According to r2SCAN, AlMoN<sub>2</sub> (No. 164) has a density of states within about 0.2 eV of the Fermi energy of 0.271 states/eV per atom and an average v<sub>F</sub> of 6.749 10⁵ m/s.
According to PBEsol, CaAgAs (No. 194) (lattice fixed to that of SrAgAs) has a density of states within about 0.2 eV of the Fermi energy of 0.027 states/eV per atom.
At the r2SCAN level, ZrNbTi<sub>2</sub>Si<sub>4</sub> (No. 47) (under an applied pressure of 2.5 GPa) shows a density of states within about 0.2 eV of the Fermi energy of 0.501 states/eV per atom.
According to revTPSS, HfTiGeSi<sub>3</sub> (No. 5) (+2.4% equibiaxial strain in (001)) has a density of states within about 0.2 eV of the Fermi energy of 0.347 states/eV per atom.
At the LAK level, Fe3HgC (Pm-3m) shows a density of states within about 0.2 eV of the Fermi energy of 0.631 states/eV per atom, a degree of spin polarisation around E<sub>F</sub> of -50.86 % and a maximum local spin moment of 2.980 μ_B.
At the PBE level, BiNbSe<sub>4</sub> (No. 187) (-3.6% equibiaxial strain in (0001)) shows a density of states within about 0.2 eV of the Fermi energy of 0.833 states/eV per atom.
According to SCAN, PdS<sub>2</sub> (No. 194) (remark: doubtful) has a density of states within about 0.2 eV of the Fermi energy of 0.272 states/eV per atom.
According to PBE, Ni (Fm-3m) has a density of states within about 0.2 eV of the Fermi energy of 1.602 states/eV per atom, an average v<sub>F</sub> of 2.916 10⁵ m/s, a degree of spin polarisation around E<sub>F</sub> of -78.65 % and a maximum local spin moment of 0.646 μ_B. Measurements on Ni (Fm-3m) find an ordered moment of 0.6 μB (for Ni, reduced to saturation at 0 K).